Mg4W2O9 (C2/c, No. 15) | r2SCAN+U with independent particles and r2SCAN+U's gap, at long wavelengths | IPA birefringence Δn(0) in the static limit 0.044 | zero-frequency IPA refractive index n(0) 2.06
rutile TiO2 | r2SCAN with independent particles and HSE06's gap, at long wavelengths | IPA birefringence Δn(0) in the static limit 0.194 | zero-frequency IPA refractive index n(0) 2.44 [expt.: size of the birefringence = 0.287 (rutile, visible), refractive index = 2.58 (rutile, single crystal, at 633 nm)]
In2SnTe (I-42d) | r2SCAN with independent particles and HSE06's gap, at long wavelengths | IPA birefringence Δn(0) in the static limit 0.098 | zero-frequency IPA refractive index n(0) 3.70
chalcopyrite ZnSiAs2 (I-42d) | r2SCAN+rVV10 with independent particles and HSE06's gap, at long wavelengths | IPA birefringence Δn(0) in the static limit 0.020 | zero-frequency IPA refractive index n(0) 3.22 [expt.: refractive index = 3.1 (experimental value quoted from a compilation)]
chalcopyrite BeGeP2 | r2SCAN with independent particles and HSE06's gap, at long wavelengths | IPA birefringence Δn(0) in the static limit 0.034 | zero-frequency IPA refractive index n(0) 3.04
Al2V4O9 (P-3c1, No. 165) | r2SCAN with independent particles and HSE06's gap, at long wavelengths | IPA birefringence Δn(0) in the static limit 0.847 | zero-frequency IPA refractive index n(0) 2.64
α-V2O5 (Pmmn, No. 59) | r2SCAN+U with independent particles and r2SCAN+U's gap, at long wavelengths | IPA birefringence Δn(0) in the static limit 0.116 | zero-frequency IPA refractive index n(0) 2.38 [expt.: refractive index = 2.42]
Y2Ti2O5S2 (I4/mmm, No. 139) | r2SCAN with independent particles and HSE06's gap, at long wavelengths | IPA birefringence Δn(0) in the static limit 0.041 | zero-frequency IPA refractive index n(0) 2.38
zinc-blende InP (F-43m, No. 216) | r2SCAN+rVV10 with independent particles and HSE06's gap, at long wavelengths | IPA birefringence Δn(0) in the static limit 0.000 | zero-frequency IPA refractive index n(0) 3.02 [expt.: refractive index = 3.1 (at 4000 nm)]
ZnAlSbTe (Pmm2) | r2SCAN with independent particles and HSE06's gap, at long wavelengths | IPA birefringence Δn(0) in the static limit 0.042 | zero-frequency IPA refractive index n(0) 2.99
CsTeSe3 (P2_1/c, No. 14) | r2SCAN with independent particles and HSE06's gap, at long wavelengths | IPA birefringence Δn(0) in the static limit 0.649 | zero-frequency IPA refractive index n(0) 2.96
Cu3TaTeS3 (R3m) | r2SCAN+rVV10 with independent particles and HSE06's gap, at long wavelengths | IPA birefringence Δn(0) in the static limit 0.094 | zero-frequency IPA refractive index n(0) 2.65
Cu2VO3(AsO4) (Cc, No. 9) | r2SCAN+U with independent particles and r2SCAN+U's gap, at long wavelengths | IPA birefringence Δn(0) in the static limit 0.235 | zero-frequency IPA refractive index n(0) 2.10
InSiTe3 (P-31m, No. 162) | r2SCAN with independent particles and HSE06's gap, at long wavelengths | IPA birefringence Δn(0) in the static limit 0.206 | zero-frequency IPA refractive index n(0) 3.45
ilmenite-type ZnMnO3 | r2SCAN with independent particles and HSE06's gap, at long wavelengths | IPA birefringence Δn(0) in the static limit 0.096 | zero-frequency IPA refractive index n(0) 2.43
LaMo2O6 (P2_1, No. 4) | r2SCAN+U with independent particles and r2SCAN+U's gap, at long wavelengths | IPA birefringence Δn(0) in the static limit 0.322 | zero-frequency IPA refractive index n(0) 2.34